compound & space group & system & experiment & method & remark & result \\
\hline
Be1 Pb1 S1 Se1 & #156 & - & - & rev-vdW-DF2 & - & formation energy -0.55 eV atom⁻¹ \\
ordered Mg$_{0.5}$Zn$_{0.5}$GeO$_3$ & #146 & - & - & rigid-ion Morse (force field) & - & Hill-averaged shear modulus G$_H$ 89.68 GPa; VRH Young's modulus 232.4 GPa; stiffness matrix element C11 383.4 GPa; stiffness matrix element C12 147.9 GPa; stiffness matrix element C13 88.78 GPa; stiffness matrix element C33 309.0 GPa \\
ordered Hf$_{0.5}$Ti$_{0.5}$B & #26 & (001) in-plane biaxial strain of -3% & - & DFT-PBEsol & - & a-axis lattice constant 3.028 Å; lattice constant b 4.595 Å; unit-cell edge length c 6.386 Å; volumetric mass density 9.268 g/cm³; mean NN distance 2.087 Å; d$_{min}$(Hf–first shell) 2.417 Å \\
NaCl-type cadmium sulfide & - & - & CdS (F-43m): volume = 24.81 Å³/atom (diffraction) & WC & - & average volume per atom 19.6 Å³ per atom \\
Al2 In1 N4 Y1 & #12 & - & - & DFT-PBEsol & - & Hill-averaged shear modulus G$_H$ 121.6 GPa; VRH Young's modulus 304.0 GPa; polycrystalline Poisson's ratio ν (Hill average) 0.250; speed of sound (longitudinal, polycrystalline) 7.793 km s⁻¹; transverse sound velocity v$_t$ of the polycrystalline aggregate 4.498 km s⁻¹ \\
Al1 As1 V6 & #200 & - & - & DFT-PBEsol & doubtful: it includes the strain energy of another functional's geometry & formation energy -0.31 eV atom⁻¹ \\
MnCo7 & P4/mmm & +1.2% biaxial strain in the (001) plane & - & PET-OMat-S (machine-learned potential) & - & average volume per atom 11.2 Å³ per atom \\
ordered In$_{0.5}$GaAl$_{0.5}$O$_3$ & #8 & (001) in-plane biaxial strain of +1.6% & - & PBE+D4 & doubtful & hole effective mass (harmonic mean over directions) 0.919 mₑ \\